First-principles data

SevenNet-l3i5 (machine-learned potential) gives Ta3HfO8 (I4/mmm, tetragonal) (remark: without LO-TO splitting) a highest zone-center phonon frequency of 442 cm⁻¹.

PBEsol gives Ga3Al2P4Sb (R3m, rhombohedral) (remark: without LO-TO splitting) a highest zone-center phonon frequency of 436 cm⁻¹.

SevenNet-0 (machine-learned potential) gives ScMnNi4 (F-43m) (remark: without LO-TO splitting) a highest zone-center phonon frequency of 352 cm⁻¹.

PBEsol gives Nb4Ru5Ag (C2/m) (remark: without LO-TO splitting) a highest zone-center phonon frequency of 242 cm⁻¹.

PBEsol predicts that NbRuMo4 (Cmmm, orthorhombic) (remark: without LO-TO splitting) has a highest zone-center phonon frequency of 259 cm⁻¹.

SevenNet-l3i5 (machine-learned potential) gives PtPd15 (P-6m2, hexagonal) (remark: without LO-TO splitting) a highest zone-center phonon frequency of 192 cm⁻¹.

MACE-MPA-0 (machine-learned potential) predicts that Zr4Ti2VBi (Amm2) (remark: without LO-TO splitting) has a highest zone-center phonon frequency of 187 cm⁻¹.

SevenNet-l3i5 (machine-learned potential) predicts that V6CoPd (Pm-3) (remark: without LO-TO splitting) has a highest zone-center phonon frequency of 265 cm⁻¹.

SevenNet-0 (machine-learned potential) predicts that VMoRh10 (Imm2, orthorhombic) (remark: without LO-TO splitting) has a highest zone-center phonon frequency of 209 cm⁻¹.

rVV10 gives carbon disulfide (Pnma, orthorhombic) (remark: without LO-TO splitting) a highest zone-center phonon frequency of 1499 cm⁻¹. In the lab, CS2 (Cmce) shows a highest zone-centre phonon of 1530 cm⁻¹ (ATR infrared).

r2SCAN predicts that Rb2TlBr3 (Immm, orthorhombic) (remark: without LO-TO splitting) has a highest zone-center phonon frequency of 101 cm⁻¹.

MACE-MPA-0 (machine-learned potential) predicts that Hf4RuN4 (I4/m, tetragonal) (remark: without LO-TO splitting) has a highest zone-center phonon frequency of 406 cm⁻¹.

PET-OMat-S (machine-learned potential) gives SmCoGa (P4/nmm) (remark: without LO-TO splitting) a highest zone-center phonon frequency of 228 cm⁻¹.

PBEsol gives Sr2Ga2Bi (Cmmm, orthorhombic) (remark: without LO-TO splitting) a highest zone-center phonon frequency of 232 cm⁻¹.

PET-OMat-S (machine-learned potential) predicts that BaAuP (P-6m2) (remark: without LO-TO splitting) has a highest zone-center phonon frequency of 164 cm⁻¹.

SevenNet-0 (machine-learned potential) gives CsNaPdSi2 (P-6m2, hexagonal) (remark: without LO-TO splitting) a highest zone-center phonon frequency of 637 cm⁻¹.

PBEsol predicts that MgScIn6 (P4/mmm, tetragonal) (remark: without LO-TO splitting) has a highest zone-center phonon frequency of 177 cm⁻¹.

PBEsol gives potassium thiogallate (I-42d, tetragonal) (remark: without LO-TO splitting) a highest zone-center phonon frequency of 370 cm⁻¹.

PET-MAD-S 1.6 (machine-learned potential) predicts that Mg2AgAu3Cd10 (Cm, monoclinic) (remark: without LO-TO splitting) has a highest zone-center phonon frequency of 247 cm⁻¹.

MACE-MPA-0 (machine-learned potential) predicts that Ag5BiO5 (C2/m) (remark: without LO-TO splitting) has a highest zone-center phonon frequency of 380 cm⁻¹.

r2SCAN+D3(BJ) gives TlGaSSe (P3m1, trigonal) (remark: without LO-TO splitting) a highest zone-center phonon frequency of 289 cm⁻¹.

SevenNet-0 (machine-learned potential) gives LaSn2NbO6 (R-3) (remark: without LO-TO splitting) a highest zone-center phonon frequency of 663 cm⁻¹.

PBEsol gives Li2HCl (R-3m) (+1% biaxial strain in the (0001) plane) (remark: without LO-TO splitting) a highest zone-center phonon frequency of 744 cm⁻¹.

PBEsol gives Ac2SeTeCl2 (P-3m1, trigonal) (remark: without LO-TO splitting) a highest zone-center phonon frequency of 255 cm⁻¹.